With HSE06@PBE, we obtain for a substitutional C impurity at the N site (C_N) (site 3 of 4) in Si2GeN4 (space group P2_1/m, monoclinic) (1 in 16) a theoretical widest gap in the density of states around EF of 2.593 eV, a theoretical energy of the lowest unoccupied state relative to the highest occupied state of 1.976 eV, a net μ_spin per cell of 1 μ_B and a largest single-site spin moment (m_max) of 0.238 μ_B.

Calculations on a substitutional La impurity at the Zr site (La_Zr) in t-ZrO2 (1 in 8) with DFT-PBEsol yield a theoretical widest gap in the density of states around EF of 4.047 eV and a theoretical energy of the lowest unoccupied state relative to the highest occupied state of 0.000 eV. In the lab, undoped ZrO2 (tetragonal, P42/nmc) shows a band gap of 5.8 eV.

Calculations on a neutral Se-site vacancy (V_Se) (site 1 of 4) in Ga2SeS (space group P3m1, trigonal) (48-atom cell) with HSE06@PBE yield a theoretical widest gap in the density of states around EF of 1.131 eV and a theoretical energy of the lowest unoccupied state relative to the highest occupied state of 1.131 eV.

Calculations on a substitutional As impurity at the Te site (As_Te) (3-fold site) in GeBi2Te4 (space group R-3m, rhombohedral) (1 in 16) with DFT (LDA) yield a theoretical widest gap in the density of states around EF of 0.460 eV and a theoretical energy of the lowest unoccupied state relative to the highest occupied state of 0.000 eV. As measured, undoped GeBi2Te4 (R-3m) has a band gap of 0.2 eV (0 K).

Calculations on a neutral O vacancy in HfZrO4 (space group I41/a) (24-atom cell) with DFT-r2SCAN yield a theoretical widest gap in the density of states around EF of 2.736 eV and a theoretical energy of the lowest unoccupied state relative to the highest occupied state of 1.265 eV.

Calculations on a neutral Zn interstitial (Zn_i) in MgZn3Te4 (magnesium zinc telluride) (space group I-42m, tetragonal) (32-atom cell) with HSE06@PBE (remark: doubtful) yield a theoretical widest gap in the density of states around EF of 0.715 eV. Experimentally, undoped MgZn3Te4 (alloy, F-43m) has a band gap of 2.4 eV (UV-vis-NIR transmittance).

With WC, we obtain for rhombohedral KNbO3 (space group R3m) a theoretical widest gap in the density of states around EF of 2.309 eV and a theoretical energy of the lowest unoccupied state relative to the highest occupied state of 2.309 eV.

With DFT-PBEsol, we obtain for a substitutional Ga impurity at the Zn site (Ga_Zn) (next to 1 Se and 3 Te) in Zn4SeTe3 (space group Amm2, orthorhombic) (6.25% Ga) a theoretical widest gap in the density of states around EF of 0.501 eV and a theoretical energy of the lowest unoccupied state relative to the highest occupied state of 0.000 eV.

With r²SCAN+D3(BJ)-ATM, we obtain for a substitutional F impurity at the O site (F_O) (site 5 of 6) in MgSnO2 (magnesium tin oxide) (space group Cm, monoclinic) (1 in 16) a theoretical widest gap in the density of states around EF of 1.104 eV and a theoretical energy of the lowest unoccupied state relative to the highest occupied state of 0.368 eV.

With GLLB-SC, we obtain for a substitutional Se impurity at the Te site (Se_Te) in a sheet of WTe2 (tungsten telluride) (1 in 24) a theoretical widest gap in the density of states around EF of 1.711 eV and a theoretical energy of the lowest unoccupied state relative to the highest occupied state of 1.711 eV.

Calculations on Tl3AsO4 (space group P6_3, hexagonal) with AM05 yield a theoretical widest gap in the density of states around EF of 2.643 eV and a theoretical energy of the lowest unoccupied state relative to the highest occupied state of 2.643 eV.

Calculations on a neutral Sn vacancy in Na4SnO4 (space group P-1) (36-atom cell) with B3LYP (remark: doubtful) yield a theoretical widest gap in the density of states around EF of 2.496 eV.

Calculations on a neutral Zn-site vacancy (V_Zn) in Mg3ZnO4 (magnesium zinc oxide) (space group R-3m, rhombohedral) (32-atom cell) with r²SCANh yield a theoretical widest gap in the density of states around EF of 4.773 eV, a theoretical energy of the lowest unoccupied state relative to the highest occupied state of 0.000 eV, a net μ_spin per cell of 2 μ_B and a largest single-site spin moment (m_max) of 0.240 μ_B.

Calculations on a substitutional Ba impurity at the K site (Ba_K) (16-fold site) in K3LiGe4 (potassium lithium germanide) (space group Pnma, orthorhombic) (1 in 12) with DFT-PBE yield a theoretical widest gap in the density of states around EF of 1.093 eV and a theoretical energy of the lowest unoccupied state relative to the highest occupied state of 0.000 eV.

With DFT-PBE, we obtain for Al substituting for Ga in Sc2GaN3 (space group P-3m1) (1 in 4) a theoretical widest gap in the density of states around EF of 0.690 eV and a theoretical energy of the lowest unoccupied state relative to the highest occupied state of 0.690 eV.

Calculations on In2S3 (indium sulfide) (space group P6_1, hexagonal) with HSE06@PBE yield a theoretical widest gap in the density of states around EF of 2.650 eV and a theoretical energy of the lowest unoccupied state relative to the highest occupied state of 2.650 eV. In the lab, In2S3 (β, I41/amd) shows a band gap of 2.1 eV (indirect).